Task: estimate the DFT (PBEsol) result for BaPtAl₂ [R-3m].
Answer: heat of formation -0.7 eV atom⁻¹

Q: What does HSE06 hybrid DFT give for PbSbO₂I [I4mm]?
A: The theoretical minimum vertical band gap is 2.465 eV.
Experimentally, PbSbO2I (alloy, I4/mmm) has a band gap of 2.48 eV (UV/Vis diffuse reflectance).